First-principles data

caesium triiodide(001) surface in No. 62, 10.1 Å thick film by DFT-PBEsol => γ_surf 0.1 J m-2
W₂S₃Te in No. 31, isolated sheet, 2 layers thick by DFT (LDA) => calculated lowest direct bandgap 0.798 eV
zirconium titanate(100) surface in No. 31, 3.9 Å thick film by DFT-PBE (remark: doubtful: it includes the strain energy of another functional's geometry) => γ_surf 0.4 J m-2
Cd₂PI(112̄0) surface in No. 156, 8.7 Å thick film by DFT-PBEsol => electron affinity 3.9 eV
rutile GeO2 in P42/mnm, (100) surface, 6.7 Å film by HSE06@PBE => ionization potential (IP) 9.8 eV
cubic boron monophosphide(110) surface, 8.0 Å thick film by DFT-HSE06 => ionization potential (IP) 6.2 eV
wurtzite gallium(III) antimonide(101̄0) surface, 14.9 Å thick film by DFT-HSE06 => electron affinity 3.8 eV; vs observed: GaSb (F-43m): electron affinity 4.06 eV (approximate value)
Zr3CN in R3c, neutral N vacancy, 30-atom cell by DFT (LDA) => electronic DOS in a window of about ±0.4 eV centered on the Fermi energy 0.629 states/eV per atom
Sn₂CdNi(101̄0) surface in No. 164, 7.3 Å thick film by vdW-DF2 => electronic DOS in a window of about ±0.2 eV centered on the Fermi energy 0.665 states/eV per atom
CuAuSb₂, film, in (101̄0) orientation,, around 11 angstroms thick, outermost antimony swapped out for indium by PBE+D3 (remark: doubtful) => electronic DOS in a window of about ±0.2 eV centered on the Fermi energy 0.394 states/eV per atom
MgYAg in P31m, Cu substituting for Ag (9-fold site), 1 in 9 by DFT-r2SCAN => lattice parameter a 7.585 Å, c 4.196 Å, mean dopant-site bond length (CN = 9) 2.989 Å, relative change in volume per atom -1.024 %
AlSc₃N₄ in No. 12 by DFT-PBEsol => calculated energy gap 0.2 eV
silver indium ditelluride(112̄0) surface in No. 160, 7.0 Å thick film by DFT-PBEsol => electron affinity 4.5 eV
SnKCsCl₆ in No. 216 by DFT (LDA) (remark: doubtful: it includes the strain energy of another functional's geometry) => E_form -1.7 eV per atom
Al₂NiPt(100) surface in No. 31, 4.1 Å thick film by DFT-PBEsol => electronic DOS in a window of about ±0.2 eV centered on the Fermi energy 0.527 states/eV per atom
AlNO₄(001) surface in No. 4, 7.9 Å thick film by PW91 => ionization potential (IP) 8.3 eV
In₅P₄As in No. 160 by MACE-MPA-0 (machine-learned potential) (remark: without LO-TO splitting) => maximum zone-center phonon frequency (no LO-TO splitting) 323 1/cm
TlCsClI(110) surface in No. 99, 14.1 Å thick film by HSE06@PBE => electron affinity 1.8 eV
MoWO₆ in No. 6, neutral Mo monovacancy, pure-element reservoirs, 32-atom supercell by rev-vdW-DF2 => defect formation energy 10.8 eV
Ga₃AlP₄ in No. 215 by DFT-PBE (remark: doubtful: it includes the strain energy of another functional's geometry) => mixing energy relative to GaP and AlP in the F4̄3m structure 2.040 meV/atom
Ga5P3As2 in R3m, (11-20) surface, 4.0 Å film by DFT-PBE => ionization potential (IP) 5.4 eV
NbSiC₂ in No. 186, neutral O at an interstitial site, 32-atom supercell by DFT-PBE => electronic DOS in a window of about ±0.4 eV centered on the Fermi energy 0.363 states/eV per atom
ScCu2InO4 in C2/m, H substituting for O (site 1 of 2), under -0.75% of biaxial strain in the (001) plane (on the ordered crystal's own axes), 1 in 16 by DFT-r2SCAN => calculated largest eigenvalue gap in the neighborhood of the Fermi level 1.185 eV, calculated highest occupied to lowest unoccupied eigenvalue gap 0.000 eV
MoReS3Te in P3m1, Se substituting for Te, 1 in 4 by rev-vdW-DF2 => electronic DOS in a window of about ±0.4 eV centered on the Fermi energy 0.249 states/eV per atom
HfSTe, vanadium replacing Hf in a sheet, +2% in-plane biaxial strain, 8.33% V doping by DFT-PBE (remark: doubtful: the moment doesn't fit the electron count, so bands are partly filled on this k-mesh) => net spin magnetisation per cell 2 μ_B, largest single-site spin moment (m_max) 1.855 μ_B
Sn2Ge3SiN8 in Cm, neutral N vacancy (site 5 of 6), 28-atom cell, from the pure elements by DFT-PBEsol => defect formation energy 2.0 eV
Ti₂Sc₂O₇ in No. 12 by DFT-PBEsol => average volume per atom 13 Å³ per atom
Ge₂SSe in No. 26, isolated sheet, 2 layers thick by DFT (LDA) (remark: doubtful) => ionization potential (IP) 4.8 eV; vs observed: Ge2SSe (alloy, Pnma): ionisation energy 5.6 eV (XPS)
hexagonal antiperovskite Ba₃NaN(112̄0) surface, 8.3 Å thick film by DFT-PBEsol => electronic DOS in a window of about ±0.2 eV centered on the Fermi energy 1.023 states/eV per atom
Ta₃CN₂(010) surface in No. 38, 9.2 Å thick film by DFT-PBE => γ_surf 3.0 J m-2
InNi₂YLu(010) surface in No. 38, 3.8 Å thick film by DFT-PBEsol => calculated energy gap 0.0 eV
Mo₃TiC₂N₂ in No. 164, Se replacing C, on 1 of 8 sublattice sites by DFT-r2SCAN (remark: doubtful: it includes the strain energy of another functional's geometry) => substitution energy E_sub 2.5 eV